Computed values

At the r2SCAN level, Ba5Sb3 [P6_3/mcm, hexagonal] shows a volume of 43.4 Å³/atom.
In the lab, Ga2Na2GeS6 (Fdd2) shows a volume of 23.31 Å³/atom (293 K, diffraction). According to r2SCAN+rVV10, Ga2Na2GeS6 [Fdd2, orthorhombic] has a volume of 23.2 Å³/atom.
According to HSE06, Sr2Sc2Sn2O [I4/mmm] has a volume of 25.2 Å³/atom.
At the r2SCAN level, CdSiAsP [I212121] shows a volume of 22.5 Å³/atom.
At the r2SCAN level, Ir2Co13 [P-1, triclinic] shows a volume of 11.5 Å³/atom.
At the r2SCAN+rVV10 level, HoZnAsO [R-3m] shows a volume of 16.9 Å³/atom.
At the r2SCAN level, Sc2GeSe [Cmcm, orthorhombic] shows a volume of 19.7 Å³/atom.
At the r2SCAN+rVV10 level, GaSi2O6 [P-1, triclinic] shows a volume of 12.5 Å³/atom.